Calculated properties

monoclinic Cs5KH4F2 [C2/m] was studied in PET-MAD-S 1.6 (machine-learned potential), where its Hill-averaged shear modulus GH equals 8.48 GPa, its E_VRH equals 20.86 GPa, its highest Γ-point phonon frequency of the simulation cell equals 693.6 cm⁻¹, its ΔE_mix vs. Immm K3H2F and Immm Cs3H2F equals 11.29 meV atom⁻¹, its Poisson's ratio from the Hill-averaged bulk and shear moduli equals 0.230 and its aggregate compressional wave velocity VP equals 2.587 km s⁻¹. Within HSE06, MnTe [F-43m] is found to have a Hill-averaged shear modulus GH of 12.76 GPa, an E_VRH of 34.67 GPa, a second-order elastic constant C11 of 51.23 GPa, a second-order elastic constant C12 of 35.35 GPa, a second-order elastic constant C44 of 17.55 GPa and a maximum site-projected spin moment of 4.717 μ_B. In experiments on MnTe (F-43m), the Young's modulus is 34 GPa (film, nanoindentation on the), the C11 is 50 GPa (film, Brillouin light scattering), the C12 is 31 GPa (film, Brillouin light scattering) and the C44 is 14.7 GPa (film, Brillouin light scattering). In experiments on MnTe (hexagonal NiAs type, P63/mmc), the ordered moment is 4.8 μB (for Mn, neutron diffraction). tetragonal VNi12Ga3 [P4/mmm] was studied in r2SCAN (remark: doubtful), where its Hill-averaged shear modulus GH equals 100.2 GPa, its E_VRH equals 259.8 GPa, its second-order elastic constant C11 equals 298.7 GPa, its second-order elastic constant C12 equals 167.6 GPa, its second-order elastic constant C13 equals 172.5 GPa and its second-order elastic constant C33 equals 290.8 GPa. orthorhombic BeZn3Se2S2 [Cmm2] was studied in HSE06, where its Hill-averaged shear modulus GH equals 37.15 GPa, its E_VRH equals 95.24 GPa, its ΔE_mix vs. P-43m BeZn3Se4 and P-43m BeZn3S4 equals 10.87 meV atom⁻¹, its Poisson's ratio from the Hill-averaged bulk and shear moduli equals 0.282, its aggregate compressional wave velocity VP equals 5.242 km s⁻¹ and its shear sound speed (polycrystalline) equals 2.889 km s⁻¹. Y8Ti [I4/mmm] was studied in PET-MAD-S 1.6 (machine-learned potential), where its Hill-averaged shear modulus GH equals 12.57 GPa, its E_VRH equals 34.03 GPa, its second-order elastic constant C11 equals 62.83 GPa, its second-order elastic constant C12 equals 18.27 GPa, its second-order elastic constant C13 equals 35.77 GPa and its second-order elastic constant C33 equals 43.75 GPa. Ir4BiSb3Se4 [R3] was studied in PET-MAD-S 1.6 (machine-learned potential), where its Hill-averaged shear modulus GH equals 73.89 GPa, its E_VRH equals 183.5 GPa, its highest Γ-point phonon frequency of the simulation cell equals 224.5 cm⁻¹, its ΔE_mix vs. P213 IrBiSe and P213 IrSbSe equals 1.561 meV atom⁻¹, its Poisson's ratio from the Hill-averaged bulk and shear moduli equals 0.242 and its aggregate compressional wave velocity VP equals 4.412 km s⁻¹. ScHI2 [R3m] was studied in PET-OMat-S+D3(BJ) (machine-learned potential), where its Hill-averaged shear modulus GH equals 15.61 GPa, its E_VRH equals 39.82 GPa and its Poisson's ratio from the Hill-averaged bulk and shear moduli equals 0.275. tetragonal TiAg3Zn12 [P4/mmm] was studied in PET-OMAD-S (machine-learned potential), where its Hill-averaged shear modulus GH equals 44.76 GPa, its E_VRH equals 116.8 GPa, its second-order elastic constant C11 equals 173.7 GPa, its second-order elastic constant C12 equals 38.95 GPa, its second-order elastic constant C13 equals 81.78 GPa and its second-order elastic constant C33 equals 148.6 GPa.